Computed values

## monoclinic MgO6V2 [C2/m]
DFT (PBEsol) results
remark: doubtful
conduction-band effective mass: 2.72 m0

## rhombohedral Co2KO3 [R-3m]
PBE+U results
ΔHf: -1.37 eV atom⁻¹

## orthorhombic AlB3N4 [Imm2]
PET-MAD-S 1.6+D3(BJ) (machine-learned potential) results
volume: 9.8 Å³ per atom

## HfZrN2 [P-6m2], +3% biaxial strain in the (11-20) plane
DFT (PBE) results
DOS near EF (about ±0.2 eV): 0.302 states/eV per atom
avg. in-plane stress (+ = tension): 14.62 GPa

## trigonal Pb6S3SeTe2 [P3m1]
DFT (PBEsol) results
density: 6.527 g cm⁻³
average distance from each atom to its closest neighbor: 2.929 Å
lattice parameter along the a axis: 5.202 Å
cell parameter along the c axis: 18.17 Å
average nearest-neighbor distance at the 4-coordinate Pb site: 2.985 Å

## CoNiF4 [P21/c], -1.5% uniaxial strain along [010]
SevenNet-l3i5 (machine-learned potential) results
total energy per atom referenced to zero strain: 0.424 meV per atom
uniaxial stress (+ tensile, − compressive): -0.746 GPa

## monoclinic I6PbSrTl2 [C2/m], -4.5% (001) biaxial strain, out-of-plane dimension fixed
r2SCAN meta-GGA results
average distance from each atom to its closest neighbor: 3.231 Å
shortest I–neighbor distance in the first coordination shell: 3.168 Å
longest I–neighbour distance in the first coordination sphere: 3.522 Å

## FeSi-type CoSi, shear strain of +4.5% between the [001] and [110] directions
DFT (PBE) results
remark: without LO-TO splitting
top zone-centre optical mode: 437 cm^-1
experimental value: unstrained CoSi (P213): highest zone-centre phonon 420 cm⁻¹ (single crystal, infrared reflectivity)

## tetragonal CaCu2O4 [I4_1/a], -4.5% (001) biaxial strain, out-of-plane dimension fixed
r2SCAN meta-GGA results
conduction-band effective mass: 2.33 m0

## AlGa2N3 [Imm2], at 8 GPa
DFT (PBEsol) results
calculated Eg: 2.70 eV
experimental value: AlGa2N3 (alloy, P63mc): band gap 4.09 eV (film, photoluminescence peak)

## orthorhombic La3Pb7 [Cmmm]
PBE+D3(BJ) results
remark: doubtful: it includes the strain energy of another functional's geometry
ΔHf: -0.53 eV atom⁻¹

## trigonal ClMn2P [P3m1]
HSE03 results
largest single-site spin moment (m_max): 3.998 μ_B

## rhombohedral STeW [R3m], R3m ordered phase, 55% dissimilar pairs
HSE06+D3(BJ) results
calculated Eg: 1.35 eV

## cubic Mo3Nb [Pm-3n]
MACE-MPA-0 (machine-learned potential) results
volume: 17.0 Å³ per atom

## rhombohedral CSi [R-3m]
r2SCAN meta-GGA results
calculated Eg^dir: 2.120 eV
experimental value: CSi (3C, F-43m): smallest direct gap 6.0 eV (298 K)

## GeS, atomically thin sheet, biaxially strained in plane by +1%
HSE06@PBE results
EA: 2.91 eV

## monoclinic Sb4SrZn4Zr [P2/m]
DFT (PBEsol) results
remark: doubtful
cell parameter along the c axis: 7.741 Å

## trigonal ordered Ge0.2Si0.8C [P3m1], keeping the SnSi4C5 lattice
GFN1-xTB (tight binding) results
calculated Eg^dir: 3.058 eV

## hexagonal CGe3 [P6_3mc]
PET-OMat-S (machine-learned potential) results
arithmetic mean of the Voigt and Reuss shear moduli: 42.13 GPa
Young's modulus (Voigt–Reuss–Hill average): 107.9 GPa
elastic constant C11: 127.0 GPa
elastic constant C12: 51.19 GPa
elastic constant C13: 53.50 GPa
elastic constant C33: 175.3 GPa

## rhombohedral GaPSZn [R3m], under biaxial strain of -1.5% in the (0001) plane
DFT (PBEsol) results
out-of-plane strain ε⊥ for the (0001) orientation: 0.815 %

## Ga2Se2Te, atomically thin sheet, keeping the Sb2Se2Te lattice
DFT (PBEsol) results
average distance from each atom to its closest neighbor: 2.702 Å
out-of-plane distance between the outermost atoms: 5.831 Å
average nearest-neighbor distance at the 6-coordinate Ga site: 2.777 Å

## CuPt-type In0.5Ga0.5As, under biaxial strain of +1% in the (0001) plane
r2SCAN meta-GGA results
volume: 26.0 Å³ per atom

## MoSeS [P-3m1], +3.6% biaxial strain in the (0001) plane
PET-MAD-S 1.6+D3(BJ) (machine-learned potential) results
volume: 20.5 Å³ per atom

## bcc Fe [Im-3m]
r2SCAN meta-GGA results
bulk modulus: 168 GPa
experimental value: bulk modulus 168.3 GPa (bcc)

## rhombohedral ordered Zr0.4Hf0.6N [R-3m]
PET-OMat-S (machine-learned potential) results
elastic constant C44: 163.5 GPa
Poisson's ratio (Voigt–Reuss–Hill average): 0.270
vL (polycrystal): 6.194 km s⁻¹
isotropic aggregate VS: 3.476 km s⁻¹
θD from elastic constants: 505.2 K

## monoclinic CoNi3Si4 [Pm]
PW91 results
DOS near EF (about ±0.2 eV): 0.276 states/eV per atom

## SnO [Pmn21], -3% biaxial strain in the (010) plane
DFT-LDA results
conduction-band effective mass: 0.26 m0

## monoclinic GeO6Si2 [C2], under biaxial strain of +2% in the (001) plane
DFT (PBEsol) results
remark: doubtful
hole eff. mass (directional harmonic avg.): 3.183 m0

## MnNiZn2Te4 [Pmm2], +2% biaxial strain in the (001) plane, other dimensions held
DFT (PBE) results
remark: doubtful
average distance from each atom to its closest neighbor: 2.634 Å
shortest Zn–neighbor distance in the first coordination shell: 2.697 Å
longest Zn–neighbour distance in the first coordination sphere: 2.716 Å

## GeSi3O8 [C2/m]
HSE06@PBE results
calculated Eg^dir: 5.918 eV

## orthorhombic KO6SV [P2_12_12_1], shear strain of +3.6% between the [100] and [010] directions
DFT-LDA results
conduction-band effective mass: 1.85 m0

## B2 AlRu, under biaxial strain of +1.5% in the (111) plane
DFT (PBEsol) results
volume: 13.5 Å³ per atom
experimental value: unstrained AlRu (Pm-3m): volume 13.39 Å³/atom (diffraction)